DFT results

rMS-RPBEl predicts that ordered Hf0.5Zr0.5O2 [P-4m2, no. 115] (1/1 superlattice) has a mean atomic volume of 11 Å³/atom.
PBEsol predicts that B2 RhMn has a calculated bandgap energy of 0.0 eV.
PET-OMat-S (machine-learned potential) predicts that Hf1 S6 Se2 Sn3 [C2/m, no. 12] has a bulk elastic modulus of 35 GPa.
HSE06 predicts that BeZnSeTe [P3m1] (at 1 GPa) has a calculated bandgap energy of 2.4 eV.
r2SCAN gives vacancy-ordered double perovskite cesium titanium bromide a volumetric mass density of 4.155 g/cm³, an average distance from each atom to its closest neighbor of 2.814 Å, a unit cell dimension a of 10.82 Å and an average nearest-neighbor distance at the 6-coordinate Ti site of 2.524 Å. Experiment gives it a = 10.65 Å (vacancy-ordered double perovskite, cubic, powder XRD).
PET-MAD-S 1.6 (machine-learned potential) predicts that Si5 Sn1 [P3m1, no. 156] has a bulk elastic modulus of 76 GPa.
MACE-MPA-0 (machine-learned potential) predicts that WRu5N3 [P3m1] has a heat of formation of 0.3 eV per atom.
r2SCAN+SOC gives Pb3CdSeTe3 [Amm2] a mean atomic volume of 34 Å³/atom.
MS-B86bl predicts that Al1 Bi1 S2 [P2/c, no. 13] has a mean atomic volume of 22 Å³/atom.
r2SCAN+D3(BJ)-ATM gives Al2 Bi1 La1 O6 [R3, no. 146] a heat of formation of -3.0 eV per atom.
HISS gives Cu1 Ge2 Mn1 Y1 [I-4m2, no. 119] (+1.5% [110] uniaxial strain) a calculated bandgap energy of 0.0 eV.
r2SCAN+rVV10+SOC predicts that At4 Cd4 Cl3 F1 [I-42m, no. 121] has a mean atomic volume of 29 Å³/atom.